First-principles data

compound, space group, case, functional, result, observed
ReTeS, "F-43m, no. 216", -, r2SCAN, high-frequency dielectric constant ε∞ 15.48, -
ordered Mg3.5Cd0.5Ta2O9, "P3, no. 143", -, r2SCAN+rVV10, crystal density 6.56 g/cm3; energy above the convex hull of competing phases 11 meV per atom; energy of cohesion 6.31 eV/atom, -
RuOsB2, P-3m1, -, r2SCAN, enthalpy of formation -0.26 eV/atom, -
LuBiTe, "P4/nmm, no. 129", -, r2SCAN, spectral width of the hyperbolic region 1.35 eV; chroma in the L*a*b* color space 12; CIELAB lightness 64; colour coordinate a* 9; color coordinate b* -8; plasma energy (minimum over polarisation directions) 1.33 eV, -
NbSiS4, "P-3m1, no. 164", -, r2SCAN, crystal density 3.49 g/cm3; energy above the convex hull of competing phases 94 meV per atom; energy of cohesion 4.71 eV/atom; density of states at the Fermi level 0.28 per eV per atom, -
C16 Zr2Ni, I4/mcm, -, "phonons alone in PBEsol, at 300 K", electron mean free path λ (300 K) 2.3 nm, -
In3AsSe3, "Amm2, no. 38", "gap: HSE06, wavelength: 589, thickness: 500", "r2SCAN with independent particles and HSE06's gap, at long wavelengths", long-wavelength refractive index (IPA) 2.72; static birefringence Δn (IPA) 0.037, -
Ba4PtGa2, P-3m1, "wavelength: 633, thickness: 10", "r2SCAN, for the best-conducting or the mean polarisation", energy of the lowest-lying plasmon mode for the most conducting or the mean polarization 9.10 eV, -
KLiSe, "P4/nmm, no. 129", -, HSE06, computed minimum direct band gap 3.55 eV, -
hexagonal barium vanadium sulfide, "P63/mmc, no. 194", -, r2SCAN, enthalpy of formation -1.63 eV/atom, -
Y3V2N6, "I4/mmm, no. 139", -, r2SCAN, bulk resistivity at room temperature 58.2 micro-ohm cm, -
Sn3(PO4)F3, "R3, no. 146", -, HSE06, computed E_gap 4.75 eV, "optical gap = 4.31 eV (at room temperature, by diffuse reflectance, on a powder)"